Calculated properties

Crystal & Symmetry & Case & Theory & Remark & Result & observed \\
\hline
TiTaO₄ & Cmmm, No. 65 & - & GGA-PBE & - & average DOS within approximately ±0.2 eV of the Fermi level 0.543 states/eV per atom; spin polarization ratio near the Fermi energy 38.86 %; largest on-site spin moment 0.330 μ_B & - \\
VSSe & - & nanosheet, +1% in-plane biaxial strain & LDA & - & average DOS within approximately ±0.2 eV of the Fermi level 0.769 states/eV per atom; largest on-site spin moment 0.000 μ_B & - \\
LiNbS3 & C2/m & at 16 GPa & optB86b-vdW & - & average DOS within approximately ±0.2 eV of the Fermi level 0.212 states/eV per atom & - \\
beta-Pt₂Si & - & (0001)-plane biaxial strain: -3% & rev-vdW-DF2 & - & average DOS within approximately ±0.2 eV of the Fermi level 0.223 states/eV per atom & - \\
fcc La & - & - & optB86b-vdW & doubtful & average DOS within approximately ±0.2 eV of the Fermi level 1.912 states/eV per atom & - \\
Ni₃CuAl₄ & P4/mmm, No. 123 & [001] axis strained uniaxially by -1.5% & GGA-PBEsol & - & average DOS within approximately ±0.2 eV of the Fermi level 0.312 states/eV per atom; strain energy per atom 1.473 meV/atom; uniaxial normal stress (compression negative) -2.059 GPa & - \\
GaTaS₂Se₂ & P2/m, No. 10 & - & GGA-PBEsol & - & average DOS within approximately ±0.2 eV of the Fermi level 0.212 states/eV per atom & - \\
HfWO₄ & P4/mmm, No. 123 & [001] axis strained uniaxially by +0.75% & revPBE & - & average DOS within approximately ±0.2 eV of the Fermi level 0.725 states/eV per atom & - \\
Ni₂Ge & P6₃/mmc, No. 194 & pressure: 3 GPa & GGA-PBEsol & - & average DOS within approximately ±0.2 eV of the Fermi level 0.598 states/eV per atom & - \\
zinc-blende FeO & F4̄3m, No. 216 & - & GGA-PBEsol & not the ground state & average DOS within approximately ±0.2 eV of the Fermi level 0.928 states/eV per atom; mean carrier speed at the Fermi energy 1.642 10⁵ m/s; spin polarization ratio near the Fermi energy -91.80 %; largest on-site spin moment 3.579 μ_B & FeO (Fm-3m): ordered moment 4.03 μB (for Fe, for the composition Fe₀.₉₉O, at 8 K, by neutron diffraction, on a powder) \\
Ag₂Bi₃ & P3̄m1, No. 164 & - & PBE+D3(BJ) & - & average DOS within approximately ±0.2 eV of the Fermi level 0.427 states/eV per atom; GH 9.14 GPa; VRH-averaged elastic modulus E 26.13 GPa; elastic tensor component C11 73.86 GPa; elastic tensor component C12 58.92 GPa; elastic tensor component C13 55.21 GPa & - \\
TiNbRu₂ & P4/mmm, No. 123 & [110] axis strained uniaxially by -0.75% & GGA-PBEsol & - & average DOS within approximately ±0.2 eV of the Fermi level 0.760 states/eV per atom; mean carrier speed at the Fermi energy 3.578 10⁵ m/s; strain energy per atom 0.741 meV/atom; uniaxial normal stress (compression negative) -1.769 GPa & - \\
WReO₆ & P4/mmm, No. 123 & - & PW91 & - & average DOS within approximately ±0.2 eV of the Fermi level 0.172 states/eV per atom & - \\
InAlNSb & P3m1, No. 156 & [0001] axis strained uniaxially by +1% & GGA-PBE & - & average DOS within approximately ±0.2 eV of the Fermi level 0.233 states/eV per atom; strain energy per atom 0.765 meV/atom; uniaxial normal stress (compression negative) 1.093 GPa & - \\
Si5C3 & Pm & - & rSCAN & - & average DOS within approximately ±0.2 eV of the Fermi level 0.122 states/eV per atom & - \\
B2 AlRu & Pm3̄m, No. 221 & with the lattice vectors of TiRu & GGA-PBEsol & - & average DOS within approximately ±0.2 eV of the Fermi level 0.874 states/eV per atom; mean carrier speed at the Fermi energy 5.137 10⁵ m/s; GH 92.85 GPa; VRH-averaged elastic modulus E 233.8 GPa; elastic tensor component C11 260.6 GPa; elastic tensor component C12 112.5 GPa & unstrained AlRu (Pm-3m): shear modulus 106 GPa (polycrystal, experimental column of Table 8); unstrained AlRu (B2, Pm-3m): Young's modulus 267 GPa \\